PBE+D3 predicts that CdI2-type MgI2 (P-3m1) (+2.4% biaxial strain in the (0001) plane) (remark: doubtful) has a calculated energy gap of 3.33 eV. DFT-PBEsol predicts that trigonal NbSiC2 (No. 156) has a mass density of 4.957 g/cm^3, an average nearest-neighbor distance of 1.958 angstrom, a cell length a of 3.213 angstrom, a lattice parameter c of 16.30 angstrom and a mean distance d_avg of the 4 nearest atoms from the Nb site of 2.056 angstrom. DFT-PBE predicts that MnGe3S2Se2 (Imm2) (+3% biaxial strain in the (001) plane, other dimensions held) has a maximum spin magnetic moment on a single atom of 4.346 μB, a total energy per atom referenced to zero strain of 16.36 meV per atom and a mean biaxial stress (tension positive) of 3.979 GPa. rigid-ion Morse (force field) gives GeSiO4 (P321) (-2.4% biaxial strain in the (0001) plane, other dimensions held) a total energy per atom referenced to zero strain of 9.371 meV per atom and a mean biaxial stress (tension positive) of -2.852 GPa. HSE06@PBE predicts that monoclinic TaCl2Br2 (No. 8) (under an applied pressure of 3 GPa) has a calculated smallest valence-to-conduction band gap at the same k-point of 1.813 eV. PET-OMat-S+D3(BJ) (machine-learned potential) predicts that tellurium-I has a shear modulus (VRH average) of 12.42 GPa, an isotropic Young's modulus in the Voigt–Reuss–Hill (VRH) scheme of 33.20 GPa, a second-order elastic constant C11 of 44.69 GPa, a second-order elastic constant C12 of 20.60 GPa, a second-order elastic constant C13 of 37.97 GPa and a second-order elastic constant C33 of 54.25 GPa. When it is measured, the shear modulus is 15.4 GPa, the Young's modulus is 39 GPa, the C11 is 32.7 GPa (single crystal, 295 K, sound velocity), the C12 is 9.1 GPa (single crystal), the C13 is 25 GPa (single crystal, 295 K, sound velocity) and the C33 is 72 GPa. DFT-PBE predicts that tetragonal V4NiAs (No. 124) has a cell length a of 5.773 angstrom and a lattice parameter c of 4.867 angstrom. GW (G₀W₀@PBE) gives trigonal CuBiNF (No. 156) a calculated smallest valence-to-conduction band gap at the same k-point of 0.835 eV. GFN1-xTB (tight binding) predicts that zinc-blende SiSn (under an applied pressure of 2 GPa) has an average volume per atom of 26.6 Å³/atom. PBE0@PBE predicts that trigonal Cd2SeTe (No. 156) has a calculated smallest valence-to-conduction band gap at the same k-point of 1.662 eV. DFT-PBEsol gives rhombohedral PrYO2F2 (No. 160) a mass density of 6.045 g/cm^3, an average nearest-neighbor distance of 2.320 angstrom, a cell length a of 3.851 angstrom, a lattice parameter c of 19.24 angstrom and a mean distance d_avg of the 8 nearest atoms from the Pr site of 2.415 angstrom. DFT-r2SCAN predicts that SnSi3O8 (C2/m) has a mass density of 5.217 g/cm^3, an average nearest-neighbor distance of 1.804 angstrom, a cell length a of 8.559 angstrom, a cell parameter along the b axis of 5.666 angstrom, a lattice parameter c of 4.347 angstrom and an angle β between the conventional lattice vectors a and c of 91.71 degrees.